Computed values

Task: estimate the GW (G0W0 from PBE) result for pyrite-type RuSe₂ (remark: doubtful: the gap is so narrow that the bands may be crossed or inverted).
Answer: computed E_gap 0.08 eV
In the lab, it shows an optical gap of 1.0 eV (pyrite, polycrystal).

Q: What does PBEsol give for orthorhombic Au₂NiIn in Pmmm (remark: without LO-TO splitting)?
A: The highest Γ-point phonon frequency is 175 cm-1.

Task: estimate the r2SCAN result for SnPbHf2O6 in Amm2.
Answer: ΔE_f -2.71 eV per atom

Task: estimate the vdW-DF-cx result for monoclinic Ge₉Si₂C₅ in Pm (remark: doubtful: it includes the strain energy of another functional's geometry).
Answer: ΔE_f 0.61 eV per atom

Q: What does PET-MAD-S 1.6 (machine-learned potential) give for merenskyite (PdTe₂)?
A: The volume per atom is 25.3 A^3/atom.
Experimentally, it has a volume of 23.90 Å³/atom (113 K, diffraction).

Q: What does LDA+SOC give for trigonal Ga₃P₂As in P3m1 (+1.6% (0001) biaxial strain, out-of-plane dimension fixed)?
A: The hole effective mass (harmonic mean over directions) is 0.134 m₀.

Q: What does PBE give for monoclinic HfSi₃O₈ in P2 (biaxially strained by -0.75% in the (001) plane)?
A: The volume per atom is 8.8 A^3/atom.

Q: What does PBE give for hexagonal TiCrP in P-62m?
A: The ΔE_f is -0.96 eV per atom.

Task: estimate the PBE+D4 result for monoclinic Al₅InGa₂N₂As₆ in Pm (remark: doubtful: it includes the strain energy of another functional's geometry).
Answer: ΔE_f -0.38 eV per atom

Q: What does PBE give for hexagonal Co₄GeTi in P-6m2 (pressure: 10 GPa)?
A: The volume per atom is 11.2 A^3/atom.

Q: What does r2SCAN give for δ-MoN in P6₃mc (under uniaxial strain of -2% in the [0001] direction)?
A: The avg. transverse strain ε_T is 0.691 %.

Task: estimate the PET-MAD-S 1.6+D3(BJ) (machine-learned potential) result for rhombohedral Cd₇S₅Se₂ in R3m.
Answer: ΔE_f -0.82 eV per atom

Q: What does PBE give for trigonal HgTe in P3₂21 (+2% (0001) biaxial strain, out-of-plane dimension fixed) (remark: without LO-TO splitting)?
A: The highest Γ-point phonon frequency is 172 cm-1.
As measured, HgTe (zinc blende, F-43m) has a highest zone-centre phonon of 116 cm⁻¹ (film, 1.5 K, resonant Raman scattering).

Task: estimate the revPBE result for cubic PbZrO₃ in Pm-3m.
Answer: computed direct band gap 2.535 eV

Task: estimate the PBEsol result for orthorhombic TiTa₂Si₆ in C222 (under uniaxial strain of +1.6% in the [100] direction).
Answer: lattice parameter along the a axis 4.804 Å, length of lattice vector b 8.199 Å, unit-cell parameter c 6.543 Å, density ρ 7.452 g cm⁻³, average distance from each atom to its closest neighbor 2.557 Å and shortest Ta–neighbor distance in the first coordination shell 2.603 Å

Q: What does HSE06 give for orthorhombic PbBiO₂Cl in Cmcm (shear strain of +2.25% between the [010] and [001] directions)?
A: The computed direct band gap is 3.108 eV.
Measurements on PbBiO2Cl (Cmcm) find an optical gap of 2.45 eV (at an unstated temperature, by diffuse reflectance, on a powder).

Q: What does r2SCAN+D3(BJ)-ATM give for ZnO (under uniaxial strain of -1.6% in the [1-100] direction)?
A: The lowest optical-branch frequency at the BZ center (negative for an imaginary mode) is 88.65 cm-1.

Q: What does PBE+D3(BJ) give for orthorhombic AlB₃N₃Sb in Pmm2?
A: The ΔE_f is -0.14 eV per atom.

Q: What does PBEsol give for triclinic Na₂LiNi₃O₆ in P-1 (biaxially strained by -4.5% in the (010) plane)?
A: The volume per atom is 8.9 A^3/atom.

Task: estimate the PBEsol result for trigonal SnGeCO in P3m1.
Answer: volume per atom 15.2 A^3/atom

Q: What does mBJ give for orthorhombic GaAl₂As₃ in Imm2 (under uniaxial strain of -2.4% in the [100] direction)?
A: The hole effective mass (harmonic mean over directions) is 0.267 m₀.

Q: What does Stillinger-Weber (force field) give for trigonal Cd₄S₃Te in P3m1 (biaxially strained by -2.4% in the (0001) plane)?
A: The strain energy is 12.44 meV atom⁻¹ and the mean in-plane stress σ_∥ (positive = tensile) is -3.268 GPa.

Q: What does PBE give for orthorhombic TaHfCN in Pmm2?
A: The DOS within ~0.2 eV of E_F is 0.625 states/eV per atom.

Q: What does PBEsol give for an ultrathin sheet of AlBr₃ (lattice fixed to that of IrBr₃)?
A: The computed direct band gap is 4.112 eV.